crystal; space group; case; theory; volume [Å³/atom]; lab value
PbSiCSn; R3m; at 1.5 GPa; DFT (LDA); 19.6; -
Ho10MnIn3; P63/mmc, hexagonal; -; DFT (PBE); 27.8; -
LuDyFe4; F-43m, cubic; +2.4% biaxial strain in the (001) plane; DFT (PBEsol); 14.8; -
Ti8CN3; P2/m; at 12 GPa; DFT (PBEsol); 11.6; -
TaSbS5; Cmcm, orthorhombic; -; DFT (PBE); 35.4; -
TiNi2Zn; Fm-3m, cubic; -; rev-vdW-DF2; 12.4; -
Hg2CdSTe2; Imm2; -; Stillinger-Weber (force field); 30.6; -
ordered Cs0.5K0.5Cl; R-3m, rhombohedral; +1% biaxial strain in the (0001) plane; DFT (PBE); 38.3; -
6H-zinc selenide; -; +3% uniaxial strain along [1-100]; PET-MAD-S 1.6 (machine-learned potential); 23.1; unstrained ZnSe (F-43m): volume 22.76 Å³/atom (diffraction)
AgLiTa2S6; Cmmm; at 3 GPa; DFT (r2SCAN); 19.4; -
Zr3MoN4; P-6m2; -; DFT (r2SCAN); 11.5; -
ordered CdSe0.75Te0.25; P3m1, trigonal; -1.5% uniaxial strain along [0001]; PET-OMat-S+D3(BJ) (machine-learned potential); 30.0; -